Computed values

Task: estimate the HSE06+D3 result for a 2D form of Pd2S3 (Pmmn, no. 59) (thickness 1 layer).
Answer: cleavage energy 0.24 J/m²

Q: What does PBEsol give for LaY3Au2 (P4/mmm, no. 123)?
A: The density of states N(E) averaged over approximately EF ± 0.4 eV is 1.025 states/eV per atom, the G_Hill is 27.97 GPa, the modulus of elasticity (Hill average) is 71.64 GPa, the elastic constant C11 is 97.45 GPa, the elastic constant C12 is 42.08 GPa and the elastic constant C13 is 38.64 GPa.

Task: estimate the HSE06 result for Co_Ru⁰ (site 2 of 3) in Sc6Ru5Co (Immm, no. 71) (24-atom simulation cell, with respect to the elemental phases) (remark: doubtful: it includes the strain energy of another functional's geometry).
Answer: defect formation energy 0.98 eV

Task: estimate the PBEsol result for the (10-10) In2AlAs3 surface (P-3m1, no. 164) (d_slab = 16.9 Å).
Answer: mean nearest-neighbour (NN) spacing 2.633 Å, z_max − z_min of the slab's atomic positions 15.82 Å and minimum atomic pair distance r_min 2.418 Å

Task: estimate the GAM result for LaYMg5Cd (P4/mmm, no. 123).
Answer: theoretical band gap Eg 0.00 eV

Q: What does PET-MAD-S 1.6 (machine-learned potential) give for Zn_i⁰ in LaCo2Zn5 (Immm, no. 71) (32-atom simulation cell, with respect to the elemental phases)?
A: The defect formation energy is 0.86 eV.

Task: estimate the PET-OMat-S (machine-learned potential) result for Sc3Hf2ZrIr6 (Cmmm, no. 65).
Answer: incompressibility 168 GPa

Task: estimate the PBEsol result for Co substituting for Ni in MoPtNi4 (F-43m) (1 in 16).
Answer: density of states N(E) averaged over approximately EF ± 0.4 eV 0.992 states/eV per atom

Task: estimate the BEEF-vdW result for Lu substituting for Sn (3-fold site) in Sn3O4 (P21/c) (1 in 12).
Answer: substitutional energy -1.97 eV

Q: What does PBEsol give for Sc4RhPd2Au (R-3m, no. 166) (remark: without LO-TO splitting)?
A: The maximum zone-center phonon frequency (no LO-TO splitting) is 251 cm-1.

Q: What does HSE06 give for the (100) surface of PbTe2 (I4/mcm) (6.9 Å film) (remark: doubtful)?
A: The E_vac − E_CBM is 4.79 eV.

Q: What does OFR2 give for Zr3Ti3Sn2Pb (P-62m, no. 189)?
A: The density of states N(E) averaged over approximately EF ± 0.4 eV is 0.751 states/eV per atom.

Q: What does r2SCAN give for Hf4C2SO (C2/m, no. 12)?
A: The cell length a is 5.748 Å, the lattice parameter b is 3.315 Å, the unit cell dimension c is 11.49 Å, the crystal density is 12.09 g/cm³, the mean nearest-neighbour (NN) spacing is 2.320 Å and the mean interatomic distance between hafnium and its 3 nearest neighbouring atoms is 2.254 Å.

Q: What does PET-OMAD-S (machine-learned potential) give for the (0001) Y2Pt6Si surface (R-3m, no. 166) (d_slab = 11.5 Å)?
A: The surface energy γ is 1.01 J/m².

Q: What does SCAN give for the (11-20) PbSnTe2 surface (R-3m, no. 166) (d_slab = 6.7 Å)?
A: The theoretical band gap Eg is 0.00 eV.

Q: What does GAM give for a 2D form of ordered HfS1.5Se0.5 (Pm, no. 6) (thickness 1 layer)?
A: The me* is 0.44 m0.

Task: estimate the LDA result for the (010) Sc2CoSiGe surface (C2/m, no. 12) (d_slab = 7.9 Å).
Answer: vacuum work function 4.18 eV

Q: What does r2SCAN give for the (100) HgS surface (Pmn2_1, no. 31) (d_slab = 3.8 Å)?
A: The theoretical direct band gap is 1.314 eV.
In the lab, bulk HgS (red HgS, P3121) shows a band gap of 2.1 eV.

Task: estimate the SOGGA result for the (11-20) CdIn4As4Se surface (R3m, no. 160) (d_slab = 6.5 Å).
Answer: VBM depth below vacuum 4.92 eV

Q: What does v2-sregTM give for HfMn6Sn6 (P6/mmm, no. 191)?
A: The net magnetic moment μ is 0.99 Bohr magnetons per atom.

Q: What does WC give for vanadium incorporated on the Mo sublattice (site 2 of 2) in NaMoO2 (P-1, no. 2) (1 in every 8 substituted)?
A: The density of states N(E) averaged over approximately EF ± 0.4 eV is 0.209 states/eV per atom.

Task: estimate the HSE06 result for Sr2SnO4 (Cmce, no. 64).
Answer: theoretical direct band gap 4.813 eV
In the lab, Sr2SnO4 (Cmce) shows an optical gap of 4.6 eV (roughly, at an unstated temperature, by optical absorption).

Task: estimate the r2SCAN result for the (110) Ba2Ta2O7 surface (C2/m, no. 12) (d_slab = 6.2 Å).
Answer: E_vac − E_CBM 1.78 eV

Q: What does HSE12s give for NbPtSi (Pnma, no. 62)?
A: The density of states N(E) averaged over approximately EF ± 0.4 eV is 0.431 states/eV per atom.